KYCoCl$_{6}$ in P312 | DFT (PBEsol) (remark: without LO-TO splitting) | highest zone-center phonon frequency 271 cm⁻¹
BaGa$_{2}$Al$_{2}$O$_{7}$ in R32 | SevenNet-l3i5 (machine-learned potential) (remark: without LO-TO splitting) | highest zone-center phonon frequency 885 cm⁻¹
Pd$_{2}$Ga$_{3}$ in P6$_{3}$/mmc | DFT (PBEsol) (remark: without LO-TO splitting) | highest zone-center phonon frequency 201 cm⁻¹
Zr$_{2}$CrIr$_{2}$CuGa$_{2}$ in P-4m2 | MACE-MPA-0 (machine-learned potential) (remark: without LO-TO splitting) | highest zone-center phonon frequency 222 cm⁻¹
In$_{2}$Ga$_{3}$As$_{5}$ in Cm | PET-OMat-S (machine-learned potential) (remark: without LO-TO splitting) | highest zone-center phonon frequency 241 cm⁻¹ [observed: In0.4Ga0.6As (alloy, F-43m): highest zone-centre phonon = 260 cm⁻¹ (far-infrared reflectivity)]
TaGeSb in P4/nmm | PET-OMat-S (machine-learned potential) (remark: without LO-TO splitting) | highest zone-center phonon frequency 212 cm⁻¹
InGa2Al3P6 in R3 | GFN1-xTB (tight binding) (remark: without LO-TO splitting) | highest zone-center phonon frequency 374 cm⁻¹
In$_{2}$B$_{2}$PAs$_{3}$ in Cm | PET-OMAD-S (machine-learned potential) (remark: without LO-TO splitting) | highest zone-center phonon frequency 604 cm⁻¹
Ba$_{2}$OsP$_{2}$ in I4/mmm | MACE-MPA-0 (machine-learned potential) (remark: without LO-TO splitting) | highest zone-center phonon frequency 391 cm⁻¹
Mo2SSe3 in P3m1 | PET-OMat-S+D3(BJ) (machine-learned potential) (remark: without LO-TO splitting) | highest zone-center phonon frequency 436 cm⁻¹
Y$_{2}$CuAl in P4/mmm | DFT (PBEsol) (remark: without LO-TO splitting) | highest zone-center phonon frequency 250 cm⁻¹
Co$_{3}$Pd$_{2}$Ni$_{3}$ in P3m1 | MACE-MPA-0 (machine-learned potential) (remark: without LO-TO splitting) | highest zone-center phonon frequency 268 cm⁻¹